Calculated properties

Crystal, Space group, Case, Functional, Computed minimum direct band gap [eV], measured
rhombohedral LaGaO₃, "R3̄c, no. 167", -, GGA-PBE, 3.478, LaGaO3 (Pnma): band gap 4.4 eV
Al2CS, R3m, "(11-20) surface, 10.4 Å film", HSEsol, 1.700, -
diamond cubic Si (001), "Fd3̄m, no. 227", H-terminated 13.6 Å slab, HSE, 1.665, "bulk Si (diamond, Fd-3m): smallest direct gap 3.4 eV (approximate)"
GaAlO₃, -, "(0001)-oriented slab, thickness: approx. 9 Å", HSE06@PBE, 5.237, -